Task: estimate the DFT (PBE) result for Co<sub>2</sub>Zn<sub>2</sub>O<sub>2</sub>TeSe [P3m1] (1 + 1 superlattice).
Answer: spin polarization near the Fermi level -76.90 % and maximum local spin moment 2.179 μB

Q: What does DFT (PBE) give for a 2D sheet of HfSTe?
A: The work function is 4.8 eV.

Experimentally, MoN (P63mc) has a volume of 10.01 Å³/atom (diffraction).
Task: estimate the SevenNet-0 (machine-learned potential) result for MoN [P63/mmc].
Answer: V/N 10 Å3/atom

Q: What does PBE+D3(BJ) give for a sheet of Zn2PI (remark: doubtful)?
A: The ionization energy is 4.4 eV.

Task: estimate the HSE06 hybrid DFT result for HfSSe [C2/m].
Answer: computed VBM–CBM gap 1.3 eV

Task: estimate the PBE+D3(BJ) result for a sheet of TiSSe (two layers, parallel, Se over Ti).
Answer: cell length a 3.419 angstrom, mean nearest-neighbour (NN) spacing 2.454 angstrom, vertical height h between the lowest and highest atoms 9.006 angstrom and vertical separation of the two layer centers 6.005 angstrom

Task: estimate the MACE-MPA-0 (machine-learned potential) result for mercury hafnium oxide (HgHfO<sub>3</sub>) [R-3c].
Answer: formation energy -2.3 eV per atom

Task: estimate the DFT (PBEsol) result for intermetallic MnNi<sub>3</sub>Al<sub>2</sub>Zn<sub>2</sub> [P4/mmm] (4 + 4 superlattice).
Answer: ρ 7.252 g/cm^3, mean nearest-neighbour (NN) spacing 2.477 angstrom, cell length a 2.789 angstrom, c 24.47 angstrom, mean interatomic distance between aluminum and its 8 nearest neighbouring atoms 2.490 angstrom and mean interatomic distance between zinc and its 8 nearest neighbouring atoms 2.503 angstrom

Task: estimate the DFT (PBEsol) result for In2Ga2P2SbAs [P3m1] (2 + 2 superlattice).
Answer: computed VBM–CBM gap 0.0 eV

Task: estimate the r²SCAN+D3(BJ) result for In3GaTe2S2 [P3m1].
Answer: computed VBM–CBM gap 0.5 eV

Task: estimate the r2SCAN meta-GGA result for Cs4PdPtC4 [P-3m1] (1 + 1 superlattice).
Answer: ρ 4.967 g/cm^3, mean nearest-neighbour (NN) spacing 2.237 angstrom, cell length a 5.693 angstrom, c 10.50 angstrom, mean interatomic distance between palladium and its 2 nearest neighbouring atoms 2.003 angstrom and mean interatomic distance between platinum and its 2 nearest neighbouring atoms 1.980 angstrom

Q: What does DFT (PBEsol) give for antiperovskite Li<sub>3</sub>OCl?
A: The formation energy is -1.9 eV per atom.

Q: What does PBE+D3(BJ) give for a 2D sheet of titanium selenide (TiSe<sub>2</sub>) (two layers, turned 180°, Se over Ti)?
A: The electron affinity is 5.7 eV.

In experiments on EuGe2 (hexagonal, EuGe2 type, P-3m1), the density is 6.67 g/cm³ (pycnometry).
Task: estimate the DFT-LDA result for europium germanide (EuGe<sub>2</sub>) [P6/mmm].
Answer: cell length a 4.281 angstrom, c 4.024 angstrom, ρ 7.728 g/cm^3, mean nearest-neighbour (NN) spacing 2.710 angstrom and mean interatomic distance between europium and its 12 nearest neighbouring atoms 3.187 angstrom

Task: estimate the rev-vdW-DF2 result for a 2D sheet of vanadium telluride (VTe<sub>2</sub>) (two layers, parallel, Te over Te).
Answer: electron affinity 5.2 eV

Q: What does DFT (PBEsol) give for TaInSeS [Pmm2] (3 + 3 superlattice)?
A: The ρ is 7.758 g/cm^3, the mean nearest-neighbour (NN) spacing is 2.596 angstrom, the cell length a is 9.029 angstrom, the b lattice parameter is 10.04 angstrom, the c is 5.764 angstrom and the mean interatomic distance between sulfur and its 3 nearest neighbouring atoms is 2.457 angstrom.